First-principles data

r2SCAN+rVV10 run on CsDyZnTe3 (Cmcm), (010) surface (remark: 4f levels left out) finished: ionization potential = 2.87 eV
DFT-r2SCAN run on CsPO2F2 (Pnma), (210) surface finished: ionization potential = 7.12 eV
DFT-r2SCAN run on tetragonal Ga2SbP (P-4m2), (1 1 2) slab finished: ionization potential = 4.95 eV
DFT-r2SCAN run on tetragonal BaCu2O2 (I4_1/amd), (1 0 0) slab finished: ionization potential = 3.42 eV
DFT-r2SCAN run on InAl2P3 (Cc), (010) surface finished: ionization potential = 5.75 eV
DFT-r2SCAN run on monoclinic Zn2TeS (Cm), (0 1 0) slab finished: ionization potential = 5.77 eV
r2SCAN+rVV10 run on zinc-blende ZnS (F-43m), (110) surface finished: ionization potential = 6.31 eV [expt.: ionisation energy = 7.5 eV ((110) face, photoemission)]
DFT-r2SCAN run on triclinic Cd2B2O5 (P-1), (1 0 -2) slab finished: ionization potential = 6.19 eV
DFT-r2SCAN run on sinhalite (MgAlBO4), (1 0 0) slab finished: ionization potential = 5.11 eV
DFT-r2SCAN run on Na2CrO4 (Cmcm), (010) surface, no spin finished: ionization potential = 7.09 eV
DFT-r2SCAN run on orthorhombic ZnSnN2 (Pna2_1), (1 2 0) slab finished: ionization potential = 5.13 eV
DFT-r2SCAN run on tetragonal AgIn5Te8 (P-42m), (0 0 1) slab finished: ionization potential = 5.14 eV
DFT-r2SCAN run on tetragonal K2HgSnTe4 (I-42m), (1 0 0) slab finished: ionization potential = 5.50 eV
DFT-r2SCAN run on Ga3AlP4 (I-42m), (102) surface finished: ionization potential = 5.67 eV
r2SCAN+rVV10 run on orthorhombic SiSe (Pnma), (0 0 1) slab finished: ionization potential = 4.95 eV
DFT-r2SCAN run on monoclinic Ca2B6O11 (P2_1/c), (1 0 -1) slab finished: ionization potential = 6.77 eV